Calculated properties

Ba3SiO5 (P-43m) by DFT (LDA) => orientationally averaged electronic relative permittivity ε<sub>r</sub>,∞ 3.566, isotropically averaged refractive index n(λ → ∞) 1.889, birefringence (n<sub>e</sub> − n<sub>o</sub>) 0.000
AlSc<sub>2</sub>F<sub>9</sub> (P-3m1, #164) by DFT-r2SCAN => E<sub>form</sub> -4.13 eV per atom
ZnAg<sub>3</sub>La<sub>4</sub> (P4/mmm, #123), at 8 GPa by DFT-r2SCAN => lowest optical-branch frequency at the BZ center (negative for an imaginary mode) 42.73 cm-1
AlPt<sub>6</sub>Ta (P4/mmm, #123) by r2SCAN-L => volume per atom 15.5 Å^3/atom
Co2C (Pnnm), -0.75% biaxial strain in the (001) plane by PET-OMat-S (machine-learned potential) => lowest optical-branch frequency at the BZ center (negative for an imaginary mode) 131.1 cm-1
PdTeSe (Pmn2<sub>1</sub>, #31) by MACE-MPA-0 (machine-learned potential) => volume per atom 23.5 Å^3/atom
TlK<sub>2</sub>CsCl<sub>4</sub> (P2/m, #10), +1.6% biaxial strain in the (001) plane by MACE-MPA-0 (machine-learned potential) => volume per atom 36.5 Å^3/atom
fluorite-type In<sub>2</sub>Au, +0.8% uniaxial strain along [111] by AM05 (remark: without LO-TO splitting) => highest optical phonon frequency at Γ 132 cm-1
MgAgCaSi<sub>2</sub> (I-4m2, #119), on the lattice of CaAgZnSi2 by DFT-r2SCAN => density of states within about 0.2 eV of the Fermi energy 0.180 states/eV per atom
AlIn<sub>3</sub>N<sub>3</sub>Sb (P3m1, #156), on the lattice of In3AlN3As by PET-OMat-S (machine-learned potential) (remark: without LO-TO splitting) => highest optical phonon frequency at Γ 721 cm-1
Cu2MnSiSe4 (I-42m), +0.8% biaxial strain in the (001) plane by DFT-r2SCAN => lowest optical-branch frequency at the BZ center (negative for an imaginary mode) 56.58 cm-1
WHfMoO6 (P1) by DFT-PBEsol (remark: not the ground state) => lowest optical-branch frequency at the BZ center (negative for an imaginary mode) 72.30 cm-1
NiRu<sub>2</sub>Sc<sub>3</sub> (P4/mmm, #123) by DFT-r2SCAN => electrical resistivity at 300 K 6.9 μΩ cm
Ga<sub>4</sub>Mn (Im-3m, #229), +2% biaxial strain in the (111) plane by DFT (LDA) => density of states within about 0.4 eV of the Fermi energy 0.367 states/eV per atom, maximum local spin moment 1.484 μB; vs experiment: Ga4Mn (Im-3m): ordered moment = 0.8 μB (for Mn, at 1.5 K, by neutron powder diffraction, on a polycrystal)
CdSnGeZnSe<sub>4</sub> (Pm, #6) by DFT-PBEsol => electron effective mass 0.21 m_0
MgBe3Se3Te (Pmm2) by DFT-PBEsol => ε(0) 8.4